Computed values

We ran PBEsol on Y$_{2}$BC$_{2}$ (space group I4/mmm, no. 139) and found that its V/N is 14.0 A^3/atom. When CuPS (space group Pnma, no. 62) is calculated with rev-vdW-DF2, the V/N is 17.5 A^3/atom. We ran r²SCAN on Tc$_{2}$Co (space group Cmcm, no. 63) and found that its calculated energy band gap is 0.00 eV. We ran r²SCAN on Mn$_{3}$Al$_{2}$B$_{2}$ (space group P2/m, no. 10) and found that its density ρ is 5.29 g/cm3, its signed distance to the hull of all other phases (positive above) is 46 meV atom⁻¹, its cohesive energy is 4.51 eV atom⁻¹ and its density of states at the Fermi level is 0.41 per eV per atom. When Ge$_{2}$Te$_{3}$ (space group C2/c, no. 15) is calculated with HSE06, the calculated direct gap E$_{g}$^dir is 1.61 eV, the density ρ is 4.72 g/cm3 and the signed distance to the hull of all other phases (positive above) is 8 meV atom⁻¹. We ran r²SCAN+rVV10 on a (001) slab of AgSnTe$_{2}$ (space group P4/mmm, no. 123) (remark: perhaps lowered by a distortion) and found that its surface energy γ is 0.48 J m-2. We ran r²SCAN on InCrTeO$_{6}$ (space group P$\bar{3}$1c, no. 163) and found that its magnetization M is 0.00 Bohr magnetons per atom. When Ti$_{3}$Sn$_{2}$O$_{10}$ (space group Cmm2, no. 35) is calculated with r²SCAN, the V/N is 11.1 A^3/atom. When Ga2Se3 (space group R-3m) is calculated with HSE06+D3, the V/N is 20.7 A^3/atom. In experiments on Ga2Se3 (Cc), the volume is 24.56 Å³/atom (diffraction). We ran r²SCAN on a (21$\bar{1}$) slab of Ba$_{4}$P$_{2}$O (space group P2$_{1}$/c, no. 14) and found that its surface energy γ is 0.52 J m-2. We ran r²SCAN on Rb$_{2}$TiTeO$_{6}$ (space group R3, no. 146) and found that its V/N is 15.9 A^3/atom. When ZrNb2C2 (space group R-3m) (spin-orbit: if heavy) is calculated with r²SCAN, the r2SCAN electron-phonon resistivity at 300 K in the lowest-resistivity direction, including any SOC correction is 16.98 μΩ-cm, the r2SCAN electrical resistivity anisotropy ratio (max/min, including any SOC correction) is 1.24, the phonon-limited resistivity at 77 K from the Ziman formula (r2SCAN, including any spin-orbit correction) is 1.54 μΩ-cm, the r2SCAN phonon-limited temperature coefficient of resistivity α at 300 K with any correction for spin-orbit coupling is 0.459 % per K, the τ$_{Drude}$ (300 K, r2SCAN, SOC-corrected where applicable) is 20.2 fs and the plasma frequency (r2SCAN, with any SOC correction) is 3.65 eV. We ran r²SCAN+rVV10 on HgCd$_{2}$Se$_{2}$S (space group Cmc2$_{1}$, no. 36) and found that its G is 14 GPa and its E is 38 GPa. We ran r²SCAN+D4 on Sc$_{2}$SiCl$_{2}$ (space group R$\bar{3}$m, no. 166) and found that its V/N is 22.2 A^3/atom. When hafnium tungstate (space group C2/m, no. 12) is calculated with r²SCAN+rVV10, the calculated energy band gap is 3.93 eV. When CdGaAsS (space group R3m) is calculated with r²SCAN, the incompressibility is 66 GPa. When Mg$_{2}$GeSiP$_{4}$ (space group I$\bar{4}$, no. 82) is calculated with r²SCAN, the r2SCAN-BTE κ$_{l}$ ∥ a at 300 K is 21.47 W/(m·K), the lattice thermal conductivity along the b axis at 300 K (BTE, r2SCAN) is 21.47 W/(m·K), the lattice thermal conductivity along the c axis at 300 K (BTE, r2SCAN) is 22.00 W/(m·K), the phonon mean free path at 50% cumulative lattice thermal conductivity at 300 K (BTE, r2SCAN) is 178.4 nm, the mean κ$_{lat}$ at 300 K with no phonon–isotope scattering (r2SCAN phonon BTE) is 22.55 W/(m·K) and the Γ$_{4ph}$/Γ$_{total}$ of heat-carrying phonons at 300 K (r2SCAN, BTE) is 6.0 %. We ran r²SCAN on Bi$_{2}$GeO$_{5}$ (space group Cmc2$_{1}$, no. 36) and found that its incompressibility is 67 GPa. We ran r²SCAN on a (11$\bar{2}$3) slab of Cd$_{4}$TeS$_{3}$ (space group R3m, no. 160) and found that its surface energy γ is 0.45 J m-2. When Pb$_{2}$Cu(PO$_{4}$)$_{2}$ (space group C2/m, no. 12) is calculated with r²SCAN+U, the V/N is 14.7 A^3/atom. When copper diselenide (space group Pa$\bar{3}$, no. 205) is calculated with r²SCAN, the formation energy from the elements is -0.13 eV atom⁻¹. In the lab, CuSe2 (Pnnm) shows a formation enthalpy of -39.31 kJ/mol (powder, 298.15 K, EMF). When Tm(SeO$_{3}$)F (space group P2$_{1}$/c, no. 14) is calculated with HSE06 (remark: 4f levels left out), the calculated direct gap E$_{g}$^dir is 6.01 eV and the calculated energy gap including spin-orbit interaction is 5.80 eV. We ran r²SCAN on yttrium heptatantalate (space group P$\bar{6}$c2, no. 188) and found that its G is 57 GPa and its E is 156 GPa. When K2MgO2 (space group Ibam) is calculated with r²SCAN, the r2SCAN-BTE κ$_{l}$ ∥ a at 300 K is 1.64 W/(m·K), the lattice thermal conductivity along the b axis at 300 K (BTE, r2SCAN) is 1.21 W/(m·K), the lattice thermal conductivity along the c axis at 300 K (BTE, r2SCAN) is 6.08 W/(m·K), the phonon mean free path at 50% cumulative lattice thermal conductivity at 300 K (BTE, r2SCAN) is 5.2 nm, the mean κ$_{lat}$ at 300 K with no phonon–isotope scattering (r2SCAN phonon BTE) is 3.00 W/(m·K) and the Γ$_{4ph}$/Γ$_{total}$ of heat-carrying phonons at 300 K (r2SCAN, BTE) is 19.0 %.